DFT results

r2SCAN meta-GGA gives MgWO4 (I41/a) (remark: doubtful) a direction-averaged hole mass m_h (harmonic mean) of 1.852 mₑ.

PET-OMat-S (machine-learned potential) predicts that Al2 As1 B2 P3 (P3m1) has a lowest zone-center optical phonon frequency (negative if imaginary) of 74.69 1/cm.

DFT (PBEsol) predicts that Ca1 Mg1 Se2 (P4/mmm) has a direction-averaged hole mass m_h (harmonic mean) of 0.314 mₑ, a modulus of rigidity (Hill average) of 37.27 GPa, a Young's modulus (Voigt–Reuss–Hill average) of 91.83 GPa, an E − E(R-3m) of 38.04 meV per atom and a polycrystalline Poisson's ratio ν (Hill average) of 0.232.

DFT (PBEsol) predicts that L12 CrPt3 (Pm-3m) (+2.25% biaxial strain in the (110) plane) has a net magnetic moment μ of 0.66 μB/atom. As measured, CrPt3 (Pm-3m) has a net moment of 0.63 μB/atom (from the magnetisation, on an annealed alloy).

AM05 gives Be3 Se1 Te3 Zn1 (R3m) a calculated direct band gap of 1.605 eV.

DFT-LDA predicts that S1 Sn1 Te1 (P21/c) has an E_f of -0.18 eV atom⁻¹.

HSE06 hybrid DFT predicts that Ge6 Ta1 V2 (C222) (at the lattice parameters of TaNb2Ge6) has an electronic density of states near the Fermi level (within about 0.2 eV) of 0.388 states/eV per atom.

DFT-LDA predicts that α-V2O5 (Pmmn) (-0.5% biaxial strain in the (001) plane) has a calculated E_gap of 1.82 eV. Measurements on unstrained V2O5 (Pmmn) find a band gap of 2.34 eV.

HSE06 hybrid DFT predicts that HfVC (Pmn21) has a volume of 13.3 Å³/atom.

HSE06 hybrid DFT predicts that Cs4PI (R-3m) has an effective mass of electrons of 0.28 mₑ.

PET-OMat-S (machine-learned potential) predicts that Ni2 Sc3 Zn1 (P4/mmm) ((100) biaxial strain, ε = +2.4%) (remark: without LO-TO splitting) has a highest phonon wavenumber at q = 0 (without LO–TO splitting) of 243 1/cm.

HSE06 hybrid DFT predicts that Al1 Ga1 N4 Sc2 (P4mm) has a calculated direct band gap of 1.382 eV.

r2SCAN meta-GGA gives ordered ScTe0.5S0.5 (R3m) ((11-20) biaxial strain, ε = -1%) (remark: without LO-TO splitting) a highest phonon wavenumber at q = 0 (without LO–TO splitting) of 344 1/cm.

optB86b-vdW predicts that Al1 Ga2 Sr2 (Immm) has an electronic density of states near the Fermi level (within about 0.2 eV) of 0.703 states/eV per atom.

RPA@r2SCAN predicts that Zr2N (P-3m1) (remark: doubtful: it includes the strain energy of another functional's geometry) has an E_f of -1.27 eV atom⁻¹.

DFT (PBEsol) predicts that Bi3 Ca2 (Immm) has a volume of 31.3 Å³/atom.

r2SCAN meta-GGA predicts that TiW3 (Immm) has an electronic density of states near the Fermi level (within about 0.2 eV) of 0.716 states/eV per atom, a ⟨v_F⟩ of 4.493 10⁵ m/s, a free-carrier plasma energy averaged over all directions of 5.771 eV and a bulk resistivity × MFP, directional mean of 8.866 10⁻¹⁶ Ω m².

DFT (PBEsol) predicts that Mg2GeSiP4 (I-4) has a direction-averaged hole mass m_h (harmonic mean) of 0.335 mₑ, a modulus of rigidity (Hill average) of 30.96 GPa, a Young's modulus (Voigt–Reuss–Hill average) of 81.20 GPa, a C11 of 114.0 GPa and a C12 of 52.53 GPa.

PET-MAD-S 1.6 (machine-learned potential) predicts that BaCaMo2N2 (P-4m2) (remark: without LO-TO splitting) has a highest phonon wavenumber at q = 0 (without LO–TO splitting) of 415 1/cm.

DFT (PBEsol) predicts that Li1 Ni1 Pb1 Sc1 (F-43m) has an E_f of -0.45 eV atom⁻¹.

DFT (PBEsol) gives SrZnIn2Sn (I4mm) (remark: without LO-TO splitting) a highest phonon wavenumber at q = 0 (without LO–TO splitting) of 198 1/cm.

r2SCAN+D4 gives Bi1 In2 O6 Sb1 (Pmn21) an effective mass of electrons of 0.67 mₑ.

HSE06 hybrid DFT predicts that As1 Ba1 Hg1 K1 (F-43m) has a calculated direct band gap of 1.560 eV.

rVV10 predicts that S2 Se2 Sn1 W1 (P-6m2) (remark: without LO-TO splitting) has a highest phonon wavenumber at q = 0 (without LO–TO splitting) of 338 1/cm.

DFT (PBEsol) gives TiTaMo2 (F-43m) an electronic density of states near the Fermi level (within about 0.2 eV) of 1.066 states/eV per atom, a ⟨v_F⟩ of 5.323 10⁵ m/s, a modulus of rigidity (Hill average) of 67.72 GPa, a Young's modulus (Voigt–Reuss–Hill average) of 184.1 GPa, a C11 of 330.4 GPa and a C12 of 161.1 GPa.

HISS gives Ta1 W3 (Immm) ((001) biaxial strain, ε = +1%) a calculated E_gap of 0.00 eV.

PET-OMAD-S (machine-learned potential) gives Al4 Sr1 Y1 (F-43m) a modulus of rigidity (Hill average) of 43.16 GPa, a Young's modulus (Voigt–Reuss–Hill average) of 104.8 GPa, a C11 of 123.0 GPa, a C12 of 29.97 GPa, a C44 of 41.05 GPa and a polycrystalline Poisson's ratio ν (Hill average) of 0.214.

DFT (PBEsol) predicts that ordered Mg0.5Zn0.5Se (P-4m2) ((001) biaxial strain, ε = +1.5%) has a volume of 24.4 Å³/atom.

HSE06 hybrid DFT predicts that FrCs4HBr4 (I4/m) has a calculated E_gap of 3.79 eV.

vdW-DF-cx predicts that Cu1 Ta1 Ti1 (P4/nmm) (at 3 gigapascals) has a calculated E_gap of 0.00 eV.

r2SCAN meta-GGA predicts that Ba2MgAl2As4 (C2/m) has a lowest zone-center optical phonon frequency (negative if imaginary) of 49.39 1/cm, an average κ_L at 300 K of 1.917 W/(m·K) and an average lattice thermal conductivity of the isotopically pure crystal at 300 K of 1.921 W/(m·K).

r2SCAN+D3(BJ) predicts that MgCdZn2S4 (I-42m) (-0.75% uniaxial strain along [110]) has an average electronic part of the relative permittivity of 4.976 and an orientationally averaged refractive index in the long-wavelength limit of 2.231.